Calculated properties

forsterite (Mg2SiO4), at 5 GPa by PBE => average electron effective mass 0.41 m_e
MgAg2GeTe4 (I-4), biaxial ε∥ = -2.4%, (001) plane by HSE06@PBE (remark: doubtful: the step to a band edge, which was taken from another method's bands, may not hold here) => theoretical band gap 0.95 eV
alpha-WP2, at 4.5 GPa by PBE => DOS near EF (about ±0.2 eV) 0.277 states/eV per atom
Zn2SSe (P-4m2), +2% (001) biaxial strain, out-of-plane dimension fixed by PBE => lowest q = 0 optical phonon frequency ν_opt (minus sign if imaginary) 84.29 1/cm, relative permittivity εr (electronic contribution, averaged over directions) 6.717, direction-averaged n(0) 2.592
cristobalite-type GeO2 (P41212) by HSE06@PBE => theoretical direct band gap 5.354 eV; vs observed: GeO2 (rutile, P42/mnm): band gap 4.68 eV
NaLaBiI (P4/mmm) by r2SCAN+rVV10 (remark: doubtful: it includes the strain energy of another functional's geometry) => E_form -1.34 eV/atom
Pt3Ga2Sb2 (C2/m) by PET-OMat-S (machine-learned potential) => lowest q = 0 optical phonon frequency ν_opt (minus sign if imaginary) 42.49 1/cm
LuIn3O6 (R3) by SevenNet-0+D3(BJ) (machine-learned potential) => V/N 13.2 A^3/atom
MnCo3 (Pm-3m) by LDA (remark: doubtful) => DOS near EF (about ±0.2 eV) 1.816 states/eV per atom, average band velocity magnitude at EF 2.323 10⁵ m/s
ZnHgSeTe (P3m1) by PBEsol => bulk modulus B 51 GPa
PdNi3Si4 (Pm) by PBEsol => lattice parameter a 5.207 Å, b 3.393 Å, unit cell dimension c 5.671 Å, calculated density 6.543 g/cm^3, mean distance to the closest neighbouring atom 2.298 Å, conventional unit cell angle β 90.29 °
CsGaO2 (Fd-3m), at 5 GPa by LDA => V/N 18.1 A^3/atom
GdOs3Pb2 (P6/mmm), at 3 GPa by PBEsol => DOS near EF (about ±0.2 eV) 1.257 states/eV per atom, degree of spin polarisation around EF 5.77 %, maximum spin magnetic moment on a single atom 6.754 μ_B
KSn2Cl5 (I4/mcm), at 1 GPa by r2SCAN (remark: without LO-TO splitting) => ω_max(Γ) 255 1/cm
CdZnSSe (P3m1), at 4 GPa by HSE06@PBE => theoretical band gap 1.59 eV; vs observed: Cd0.5Zn0.5S0.5Se0.5 (wurtzite, P63mc): band gap 2.43 eV (film, 300 K, optical transmission)
MoWO6 (Amm2), biaxial ε∥ = +1.6%, (001) plane by PBE => E_strained − E_unstrained 6.190 meV atom⁻¹, half-trace of the in-plane stress tensor (compression negative) 4.273 GPa